Calculated properties

thallium monotelluride [I4/mcm]
functional: LDA
volume: 30.1 Å^3/atom
experiment: TlTe (P42/nmc): volume 31.97 Å³/atom (diffraction)

MoReS2Se2 [P3m1], at 3 GPa
functional: GGA-PBE
DOS within ~0.2 eV of EF: 0.425 states/eV per atom

zinc-blende aluminium phosphide, at the lattice parameters of GaP
functional: GGA-PBEsol
remark: without LO-TO splitting
ω_max(Γ): 444 1/cm
experiment: unstrained AlP (zincblende, F-43m): zone-centre TO phonon 440 cm⁻¹

ordered Ge0.1Si0.9 [R3m]
functional: RPBE
remark: doubtful: it includes the strain energy of another functional's geometry
enthalpy of formation: 0.02 eV atom⁻¹

Eu2Pd5Sn4 [Cmce]
functional: PBE+U
total magnetic moment per atom: 1.30 Bohr magnetons per atom

MgPbO2 [P4mm]
functional: GGA-PBEsol
reciprocal of the direction-averaged inverse hole effective mass: 1.429 mₑ

Na2Pt [P63/mmc]
functional: GGA-PBEsol
Voigt–Reuss–Hill shear modulus: 10.57 GPa
aggregate Young's modulus Y (VRH): 28.71 GPa
elastic tensor component C11: 60.47 GPa
elastic tensor component C12: 38.99 GPa
elastic tensor component C13: 12.65 GPa
elastic tensor component C33: 57.78 GPa

VNbO4 [I-4m2], ferromagnetic (101) planes stacked antiferromagnetically
functional: GGA-PBEsol
volume: 11.8 Å^3/atom